{"formula": "YCu4P2", "sg": "P42/mnm", "xc": "PBEsol", "V/N [Å^3/atom]": 13.7}
{"formula": "TiSnPtS4Se2", "sg": "Cm", "xc": "PET-OMat-S+D3(BJ) (machine-learned potential)", "remark": "doubtful: it relaxed to a cell whose proportions differ from the given one's by over 8%", "V/N [Å^3/atom]": 20.1}
{"formula": "HfNbPd", "sg": "P4/nmm", "xc": "MACE-MPA-0 (machine-learned potential)", "V/N [Å^3/atom]": 18.3}
{"formula": "orthorhombic GaAl2N3", "sg": "Immm", "xc": "r2SCAN", "V/N [Å^3/atom]": 8.6}
{"formula": "hexagonal CuYSi", "sg": "P63/mmc", "measured": "volume 18.49 Å³/atom (diffraction)", "xc": "PBEsol", "V/N [Å^3/atom]": 18.0}
{"formula": "tetragonal PbGa2V8Si", "sg": "I4/mmm", "xc": "r2SCAN", "V/N [Å^3/atom]": 14.2}
{"formula": "Cd4S3Te", "sg": "Cm", "xc": "HSE06", "V/N [Å^3/atom]": 27.7}
{"formula": "orthorhombic CaBaSrNSb", "sg": "Pmmm", "xc": "r2SCAN+D3(BJ)-ATM", "V/N [Å^3/atom]": 27.9}
{"formula": "monoclinic copper(II) tetracyanoborate (CuB2C8N8)", "sg": "C2/m", "xc": "HSE06+D3", "V/N [Å^3/atom]": 15.1}
{"formula": "orthorhombic SnCo2Zr2", "sg": "Cmmm", "xc": "r2SCAN", "V/N [Å^3/atom]": 17.4}
{"formula": "hexagonal silica (SiO2)", "sg": "P6322", "measured": "SiO2 (P3221): volume 12.56 Å³/atom (diffraction)", "xc": "PBEsol", "V/N [Å^3/atom]": 16.0}
{"formula": "orthorhombic Zn4La4Si3Ge", "sg": "Imm2", "xc": "r2SCAN", "V/N [Å^3/atom]": 22.7}
{"formula": "orthorhombic Pd3PtMg2", "sg": "Cmmm", "xc": "PBEsol", "V/N [Å^3/atom]": 15.2}
{"formula": "triclinic SnW2Te2S2Se2", "sg": "P1", "xc": "rev-vdW-DF2", "V/N [Å^3/atom]": 24.3}
{"formula": "triclinic CdAg2GeTe3S", "sg": "P1", "xc": "r2SCAN", "V/N [Å^3/atom]": 29.7}
{"formula": "tetragonal Cs2TeCl4Br2", "sg": "I4/mmm", "xc": "rev-vdW-DF2", "V/N [Å^3/atom]": 33.6}
{"formula": "cubic Mg4Te3SO16", "sg": "P-43m", "xc": "r2SCAN", "V/N [Å^3/atom]": 24.4}
{"formula": "hexagonal Pd2GdSi3", "sg": "P6/mmm", "xc": "PET-OMat-S (machine-learned potential)", "V/N [Å^3/atom]": 16.7}
{"formula": "monoclinic ordered Ta0.5Nb2.5B4", "sg": "C2", "xc": "PET-MAD-S 1.6 (machine-learned potential)", "V/N [Å^3/atom]": 10.5}
{"formula": "BaSrZnSeO6", "sg": "F-43m", "xc": "PBEsol", "V/N [Å^3/atom]": 12.1}
{"formula": "V3Ru4Zn", "sg": "R-3m", "xc": "PBEsol", "V/N [Å^3/atom]": 13.1}
{"formula": "tetragonal Co4LaCaAs4", "sg": "P4/mmm", "xc": "PET-OMat-S (machine-learned potential)", "V/N [Å^3/atom]": 17.0}
{"formula": "orthorhombic Sn2FeZr4Hf2", "sg": "Amm2", "xc": "PET-OMat-S (machine-learned potential)", "V/N [Å^3/atom]": 21.2}
{"formula": "orthorhombic Au2TaNbZr", "sg": "Cmcm", "xc": "PET-MAD-S 1.6 (machine-learned potential)", "V/N [Å^3/atom]": 18.5}